DFT results

Compound & Space group & System & Method & Remark & Result & expt. \\
\hline
α-Cu3V2O8 & P-1 & W substituting for V, 1 in 4 & r²SCAN & - & a-axis lattice constant 5.207 Å; unit-cell parameter b 5.380 Å; length of lattice vector c 6.561 Å; avg. dopant–NN distance (4 neighbors) 1.792 Å; per-atom volume change ΔV/V$_0$ 2.700 % & - \\
rhombohedral ErOF & - & - & PBEsol & - & a-axis lattice constant 3.761 Å; length of lattice vector c 18.77 Å; density 8.765 g/cm^3; mean NN distance 2.294 Å; mean separation ⟨d⟩ between erbium and its 8 closest neighbors 2.325 Å & a = 3.782, c = 18.81 Å (rhombohedral, hexagonal axes); ErOF (phase not stated): density = 8.65 g/cm³ \\
Ta3Nb2C2N3 & P3m1 & - & r²SCAN & - & a-axis lattice constant 2.986 Å; length of lattice vector c 14.33 Å & - \\
HfCuSn & P4/nmm & Zr substituting for Hf, 1 in 8 & PBEsol & - & a-axis lattice constant 3.976 Å; length of lattice vector c 6.921 Å; avg. dopant–NN distance (9 neighbors) 2.995 Å; per-atom volume change ΔV/V$_0$ 0.290 % & - \\
monoclinic NbLaBa$_2$O$_6$ & C2/m, No. 12 & $\mathrm{As_{O}}$ (5-fold site), 1 in 24 & r²SCAN & - & a-axis lattice constant 10.49 Å; unit-cell parameter b 6.044 Å; length of lattice vector c 6.261 Å; average distance from the impurity site to its closest neighbour 2.630 Å; per-atom volume change ΔV/V$_0$ 3.879 % & - \\
MoSi2-type AlAu$_2$ & - & - & PBEsol & - & a-axis lattice constant 3.324 Å; length of lattice vector c 8.762 Å & - \\
monoclinic InIr$_8$La$_3$ & Cm, No. 8 & $\mathrm{Ru_{Ir}}$ (site 2 of 4), 1 in 24 & r²SCAN & - & a-axis lattice constant 9.391 Å; unit-cell parameter b 5.429 Å; length of lattice vector c 9.408 Å; avg. dopant–NN distance (6 neighbors) 2.705 Å; per-atom volume change ΔV/V$_0$ 0.041 % & - \\
hexagonal Sn$_3$Zr$_5$C & P6$_3$/mcm, No. 193 & - & r²SCAN & - & a-axis lattice constant 8.478 Å; length of lattice vector c 5.852 Å & a = 8.427, c = 5.8 Å (diffraction) \\
orthorhombic CuBa$_2$O$_3$ & Immm, No. 71 & $\mathrm{Sc_{Cu}}$, 1 in 5 & r²SCAN & - & a-axis lattice constant 3.747 Å; unit-cell parameter b 4.360 Å; length of lattice vector c 12.98 Å; avg. dopant–NN distance (4 neighbors) 2.034 Å; per-atom volume change ΔV/V$_0$ 3.840 % & - \\
rhombohedral MoB$_3$ & R$\bar{3}$m, No. 166 & $\mathrm{C_{B}}$, 1 in 24 & r²SCAN & - & a-axis lattice constant 5.172 Å; length of lattice vector c 9.428 Å; avg. dopant–NN distance (3 neighbors) 1.646 Å; per-atom volume change ΔV/V$_0$ -0.417 % & - \\
monoclinic ordered Cd$_{0.5}$Zn$_{0.5}$S$_{0.75}$Se$_{0.25}$ & P2, No. 3 & - & r²SCAN & - & a-axis lattice constant 8.044 Å; unit-cell parameter b 5.690 Å; length of lattice vector c 9.009 Å & - \\
tetragonal Sn$_2$YMg & P4/mmm, No. 123 & - & r²SCAN & - & a-axis lattice constant 4.755 Å; length of lattice vector c 4.363 Å & - \\
D022 Al$_3$Ti & - & $\mathrm{Hg_{Al}}$ (site 1 of 2), 1 in 27 & r²SCAN & - & a-axis lattice constant 3.842 Å; length of lattice vector c 8.587 Å; avg. dopant–NN distance (12 neighbors) 2.867 Å; per-atom volume change ΔV/V$_0$ 1.255 % & - \\
cubic InNi$_4$Zr & F$\bar{4}$3m, No. 216 & $\mathrm{Cd_{In}}$, 1 in 4 & r²SCAN & - & a-axis lattice constant 6.855 Å; avg. dopant–NN distance (16 neighbors) 2.869 Å; per-atom volume change ΔV/V$_0$ -0.293 % & - \\
trigonal Nb$_2$SrBa$_3$O$_9$ & P$\bar{3}$m1, No. 164 & $\mathrm{Zr_{Nb}}$, 1 in 4 & r²SCAN & - & a-axis lattice constant 5.982 Å; length of lattice vector c 7.692 Å; avg. dopant–NN distance (3 neighbors) 2.047 Å; per-atom volume change ΔV/V$_0$ 1.422 % & - \\
stishovite (SiO$_2$) & P4$_2$/mnm, No. 136 & - & r²SCAN & - & a-axis lattice constant 4.183 Å; length of lattice vector c 2.673 Å & a = 4.18, c = 2.65 Å (stishovite, 298 K) \\
Y4AgIn & P4/mmm & Pt substituting for Ag, 1 in 4 & r²SCAN & - & a-axis lattice constant 3.573 Å; length of lattice vector c 13.17 Å; avg. dopant–NN distance (8 neighbors) 3.040 Å; per-atom volume change ΔV/V$_0$ -0.672 % & - \\
monoclinic Hg$_6$SeTe$_5$ & P2, No. 3 & $\mathrm{Cd_{Hg}}$ (site 3 of 4), 1 in 12 & r²SCAN & - & a-axis lattice constant 7.993 Å; unit-cell parameter b 4.628 Å; length of lattice vector c 10.31 Å; avg. dopant–NN distance (2 neighbors) 2.708 Å; per-atom volume change ΔV/V$_0$ -1.196 % & - \\
cubic SnAuYCa & F$\bar{4}$3m, No. 216 & $\mathrm{Zr_{Ca}}$, 12.5% Zr & r²SCAN & - & a-axis lattice constant 7.384 Å; avg. dopant–NN distance (8 neighbors) 2.988 Å; per-atom volume change ΔV/V$_0$ -0.803 % & - \\
rhombohedral Co$_4$Rh$_3$ & R3m, No. 160 & - & r²SCAN & - & a-axis lattice constant 2.615 Å; length of lattice vector c 43.98 Å & - \\
wolframite-type MoNiO$_4$ & - & - & r²SCAN & not the ground state & a-axis lattice constant 4.571 Å; unit-cell parameter b 5.667 Å; length of lattice vector c 4.858 Å & - \\
monoclinic HfS$_3$ & P2$_1$/m, No. 11 & - & r2SCAN+D3(BJ) & - & a-axis lattice constant 5.096 Å; unit-cell parameter b 3.594 Å; length of lattice vector c 8.976 Å; interaxial angle β in the conventional cell 97.33 degrees & a = 5.114, b = 3.608, c = 8.974 Å (monoclinic ZrSe3-type, powder XRD, on the paper's own axes) \\
Fe2PVO7 & - & (010) film, about 8 Å thick ({11-20} on the underlying hexagonal axes) & PBEsol & - & a-axis lattice constant 4.984 Å; unit-cell parameter b 6.417 Å; mean NN distance 1.667 Å; thickness excluding van der Waals radii 6.986 Å & - \\
monoclinic Ga$_2$Ru$_2$La$_2$C & C2/m, No. 12 & - & r²SCAN & - & a-axis lattice constant 11.51 Å; unit-cell parameter b 4.275 Å; length of lattice vector c 7.438 Å; density 7.493 g/cm^3; mean NN distance 2.312 Å; interaxial angle β in the conventional cell 130.1 degrees & - \\